Task: estimate the DSH result for a Tl-on-Cs substitution (Tl(Cs)) in orthorhombic CaCsBr3 (space group Cmcm) (substituted fraction x = 1/6) (remark: doubtful: the step to a band edge, which was taken from another method's bands, may not hold here).
Answer: theoretical largest eigenvalue gap in the neighborhood of the Fermi level 7.312 eV and theoretical HOMO-LUMO energy gap ΔE_HL 7.312 eV

Task: estimate the hybrid DFT (HSE06) result for a (010)-oriented orthorhombic Mn2CrSrF8 surface (space group Cmmm) (slab thickness = 11.1 Å) (remark: not the ground state).
Answer: surface formation energy 0.3 J/m2

Q: What does DFT (r2SCAN) give for a (010)-oriented orthorhombic VAg2BaS4 surface (space group I222) (slab thickness = 10.5 Å)?
A: The theoretical E_gap is 0.0 eV.

Q: What does r2SCAN+SOC give for monoclinic GaCuPt4 (space group C2/m)?
A: The formation energy from the elements is -0.3 eV/atom.

Q: What does DFT (r2SCAN) give for a (100)-oriented monoclinic Ni2Co3Fe surface (space group C2/m) (slab thickness = 10.4 Å)?
A: The E_vac − E_F is 4.5 eV.

Task: estimate the hybrid DFT (HSE06) result for a (11-20)-oriented hexagonal HfBaAs2 surface (space group P63/mmc) (slab thickness = 6.0 Å) (remark: doubtful: it includes the strain energy of another functional's geometry).
Answer: surface formation energy 0.9 J/m2

Task: estimate the DFT (LDA) result for orthorhombic ordered Ir4Mg2.5Cd0.5Si (space group Amm2) (remark: doubtful: it includes the strain energy of another functional's geometry).
Answer: formation energy from the elements -0.4 eV/atom

Task: estimate the r2SCAN+D3(BJ) result for a Te-on-Cu substitution (Te(Cu)) in orthorhombic CuGeO3 (space group Pmma) (substituted fraction x = 1/8) (remark: not the ground state; doubtful).
Answer: net μ_spin per cell 7 Bohr magnetons

Task: estimate the rVV10 result for I substituting for Se (site 1 of 2) in TaSe2 (space group Cm) (1 in 24).
Answer: ΔE_sub -0.2 eV

Task: estimate the r2SCAN+D3(BJ)-ATM result for TiSe (space group P-6m2).
Answer: density of states within about 0.4 eV of the Fermi energy 0.309 states/eV per atom

Task: estimate the DFT-PBEsol result for a neutral vacancy on the Ge sublattice (V(Ge)) (6-fold site) in monoclinic ordered Sn0.5Ge1.5SiN4 (space group C2/m) (28-atom supercell, elemental reference states).
Answer: defect formation enthalpy ΔH_f 6.8 eV

Task: estimate the HSEsol result for cubic antiperovskite Ca3GeO.
Answer: theoretical largest eigenvalue gap in the neighborhood of the Fermi level 0.552 eV and theoretical HOMO-LUMO energy gap ΔE_HL 0.552 eV
In experiments on Ca3GeO (Imma), the optical gap is 0.8 eV (from a Tauc plot for a direct gap, at room temperature, by diffuse reflectance, on a pressed powder).

Task: estimate the hybrid DFT (HSE06) result for a (11-20)-oriented rhombohedral Bi2CdK4 surface (space group R-3m) (slab thickness = 12.2 Å).
Answer: surface formation energy 0.2 J/m2

Task: estimate the DFT (r2SCAN) result for a (010)-oriented double perovskite RhLa2MgO6 surface (slab thickness = 11.2 Å).
Answer: largest local magnetic moment (spin contribution) 0.549 Bohr magnetons, density of states within about 0.2 eV of the Fermi energy 0.215 states/eV per atom and spin polarization near the Fermi level -91.07 %

Task: estimate the hybrid DFT (HSE06) result for Ta substituting for Ti (site 3 of 3) in HfNbTi3C5 (space group R3m) (1 in 12).
Answer: ΔE_sub 0.3 eV

Task: estimate the HISS result for a (11-20)-oriented rhombohedral AuMn2N surface (space group R-3m) (slab thickness = 7.2 Å).
Answer: total magnetic moment per atom 2.0 μB/atom

Q: What does hybrid DFT (HSE06) give for a Ge-on-Zn substitution (Ge(Zn)) in 2H-ZnSe (substituted fraction x = 1/18)?
A: The theoretical largest eigenvalue gap in the neighborhood of the Fermi level is 1.442 eV and the theoretical HOMO-LUMO energy gap ΔE_HL is 1.442 eV.
As measured, undoped ZnSe (wurtzite, P63mc) has a band gap of 2.83 eV (300 K).

Task: estimate the optB88-vdW result for a neutral H interstitial in PtAgF6 (space group R-3) (32-atom cell).
Answer: density of states within about 0.4 eV of the Fermi energy 0.621 states/eV per atom

Q: What does DFT (LDA) give for a Ge-on-P substitution (Ge(P)) in B1 InP (substituted fraction x = 1/16) (remark: doubtful: it includes the strain energy of another functional's geometry)?
A: The ΔE_sub is 0.5 eV.

Q: What does DD-r2SCANH give for P substituting for S in KN2O2SF5 (space group P21/m) (1 in 4) (remark: doubtful)?
A: The theoretical largest eigenvalue gap in the neighborhood of the Fermi level is 5.691 eV.

Task: estimate the MACE-MPA-0 (machine-learned potential) result for orthorhombic TaTe2Se2 (space group Pma2).
Answer: average volume per atom 26 Å^3/atom

Q: What does r2SCAN+SOC give for a neutral vacancy on the Sr sublattice (V(Sr)) in hexagonal Ga2Pt3Sr (space group P6/mmm) (36-atom supercell, elemental reference states)?
A: The defect formation enthalpy ΔH_f is 3.3 eV.

Task: estimate the HISS result for a neutral Bi self-interstitial (Bi(i)) in rhombohedral Bi8Pd3Pt (space group R-3) (24 atoms/cell) (remark: doubtful: the cells may differ in a second way, such as a distortion that only some of them made, so their differences needn't come from the stated change).
Answer: density of states within about 0.4 eV of the Fermi energy 0.393 states/eV per atom

Q: What does PET-OMat-S (machine-learned potential) give for a neutral Ni vacancy (site 1 of 5) in CrNi14Cu (space group P4/mmm) (32-atom cell, from the pure elements)?
A: The defect formation enthalpy ΔH_f is 1.5 eV.

Q: What does DFT-PBEsol give for a (101)-oriented tetragonal FePdOTe surface (space group P4/nmm) (slab thickness = 10.5 Å) (remark: doubtful: the cells may differ in a second way, such as a distortion that only some of them made, so their differences needn't come from the stated change)?
A: The surface formation energy is 0.8 J/m2.

Q: What does DFT-PBEsol give for an O-on-P substitution (O(P)) in tetragonal Cu5PdBaP2 (space group P4/mmm) (substituted fraction x = 1/8)?
A: The density of states within about 0.4 eV of the Fermi energy is 0.402 states/eV per atom.

Q: What does HISS give for a Te-on-Br substitution (Te(Br)) in a sheet of RhBr3 (substituted fraction x = 1/24) (remark: doubtful)?
A: The E_vac − E_CBM is 5.2 eV.

Task: estimate the DFT (r2SCAN) result for orthorhombic ordered Ta0.25Nb0.75NiPt (space group Pmm2) (remark: doubtful: it includes the strain energy of another functional's geometry).
Answer: E_mix (ref. NbNiPt and TaNiPt, both Pmmn) 0.295 meV per atom

Q: What does DFT-PBEsol give for the (11-20) surface of VS (space group P-6m2) (7.8 Å film)?
A: The E_vac − E_F is 4.0 eV.

Task: estimate the hybrid DFT (HSE06) result for Ru substituting for Sr in cubic perovskite SrFeO3 (space group Pm-3m) (1 in 8).
Answer: density of states within about 0.4 eV of the Fermi energy 0.089 states/eV per atom, spin polarization near the Fermi level 99.87 %, net μ_spin per cell 34 Bohr magnetons and largest local magnetic moment (spin contribution) 3.819 Bohr magnetons

Task: estimate the DFT-PBEsol result for the (010) surface of Pd2Ni (space group Immm) (9.2 Å film).
Answer: surface formation energy 2.1 J/m2

Task: estimate the hybrid DFT (HSE06) result for an O-on-F substitution (O(F)) (10-fold site) in beta1-ThK2F6 (doped with 5.56% oxygen).
Answer: theoretical largest eigenvalue gap in the neighborhood of the Fermi level 3.945 eV, theoretical HOMO-LUMO energy gap ΔE_HL 3.945 eV, net μ_spin per cell 1 Bohr magnetons and largest local magnetic moment (spin contribution) 0.916 Bohr magnetons